DFT results

W3Ti (space group P2/m, No. 10) by EAM (force field) → volume per atom 16.3 A^3/atom
Y3N2 (space group C2/m, No. 12) by r2SCAN meta-GGA → D(E) averaged from about 0.4 eV below to about 0.4 eV above EF 0.356 states/eV per atom, largest normal-mode wavenumber at the simulation cell's Brillouin-zone center 466.2 cm^-1
NaCl-type GaTe, uniaxial strain ∥ [111]: -3% by DFT-LDA → D(E) averaged from about 0.2 eV below to about 0.2 eV above EF 0.381 states/eV per atom, mean carrier speed at the Fermi energy 11.81 10⁵ m/s, ΔE vs. the undeformed cell 3.427 meV per atom, uniaxial stress (tension positive) -1.687 GPa
AuKRbAs (space group P21/m, No. 11), -0.75% (010) biaxial strain by r2SCAN meta-GGA → volume per atom 31.0 A^3/atom
TaN (space group P-62m, No. 189), -1.6% (0001) biaxial strain by HISS+SOC → volume per atom 10.9 A^3/atom [observed: unstrained TaN (P-62m): volume = 11.34 Å³/atom (diffraction)]
Ti2N (space group Pmmn, No. 59) by HSEsol → computed VBM–CBM gap 0.00 eV
Ga4Ba (space group I4/mmm, No. 139) by r2SCAN+D3(BJ) → volume per atom 22.1 A^3/atom [observed: volume = 22.48 Å³/atom (diffraction)]
zinc-blende CdTe (space group F-43m, No. 216), uniaxial strain ∥ [110]: +4.5% by Stillinger-Weber (force field) → ΔE vs. the undeformed cell 10.92 meV per atom, uniaxial stress (tension positive) 2.278 GPa
TlNa2PO4 (space group I-42m, No. 121) by HLE16 (remark: doubtful) → reciprocal of the direction-averaged inverse hole effective mass 1.286 m_0
TeSe2 (space group C2, No. 5), -2.25% (010) biaxial strain by r2SCAN+D3(BJ) → theoretical density 5.574 g/cm3, lattice strain perpendicular to the (010) planes 2.836 %
Cd5S2SeTe2 (space group R3m, No. 160) by r2SCAN meta-GGA → electron effective mass m* 0.10 m_0
AlIn5N3As3 (space group P3m1, No. 156) by r2SCAN meta-GGA → D(E) averaged from about 0.4 eV below to about 0.4 eV above EF 0.089 states/eV per atom
Ti4TaCN4 (space group P3m1, No. 156) by HSE06 hybrid DFT → D(E) averaged from about 0.2 eV below to about 0.2 eV above EF 0.227 states/eV per atom, DOS spin polarization near EF 28.55 %, largest local magnetic moment (spin contribution) 0.613 μ_B
Au5Ti (space group P-62m, No. 189) by HSE06 hybrid DFT → volume per atom 17.1 A^3/atom
Sn2Ag2Sr3P4 (space group P-3m1, No. 164) by HSE06 hybrid DFT (remark: without LO-TO splitting) → highest optical phonon frequency at Γ 297 cm^-1
Ag3Ru3W2 (space group Amm2, No. 38) by SCAN+rVV10 → volume per atom 15.1 A^3/atom
K2NaTaO8 (space group I-42m) by r2SCAN meta-GGA → lowest zone-center optical phonon frequency (negative if imaginary) 53.85 cm^-1, orientationally averaged electronic relative permittivity εr,∞ 2.652, mean long-wavelength refractive index 1.629, birefringence (ne − no) 0.014
Rh3InBa2O8 (space group R3m, No. 160) by SevenNet-l3i5 (machine-learned potential) → E_f -1.38 eV per atom
Pb3Ge3Si2 (space group Pmm2) by HSE06 hybrid DFT → D(E) averaged from about 0.2 eV below to about 0.2 eV above EF 0.110 states/eV per atom
V3Ti (space group P4/mmm, No. 123) by MACE-MPA-0 (machine-learned potential) (remark: without LO-TO splitting) → highest optical phonon frequency at Γ 193 cm^-1
InPd2Mn (space group Fm-3m, No. 225), -0.75% (001) biaxial strain by r2SCAN meta-GGA → D(E) averaged from about 0.2 eV below to about 0.2 eV above EF 0.410 states/eV per atom, mean carrier speed at the Fermi energy 8.552 10⁵ m/s, DOS spin polarization near EF -17.48 %, largest local magnetic moment (spin contribution) 4.308 μ_B, ΔE vs. the undeformed cell 0.075 meV per atom, ⟨σ∥⟩ (tension positive) -0.215 GPa [observed: unstrained InPd2Mn (cubic, Fm-3m): ordered moment = 4.3 μB (for Mn, 4.2 K)]
scheelite-type LaAsO4 by GGA-PBEsol → single-crystal elastic constant C33 188.4 GPa, single-crystal elastic constant C44 54.71 GPa, Voigt-Reuss-Hill Poisson ratio ν_VRH 0.333, polycrystalline longitudinal sound velocity 5.946 km s⁻¹, aggregate shear-wave velocity VS 2.978 km s⁻¹, Debye temperature ΘD from the average sound velocity 421.1 K
TiIrRhPt (space group Pmmm), +3% uniaxial strain along [100] by SCAN → D(E) averaged from about 0.2 eV below to about 0.2 eV above EF 0.419 states/eV per atom, mean carrier speed at the Fermi energy 5.463 10⁵ m/s
RuRhCdSn (space group F-43m), on the lattice of RuRhZnSn by HISS (remark: without LO-TO splitting) → highest optical phonon frequency at Γ 246 cm^-1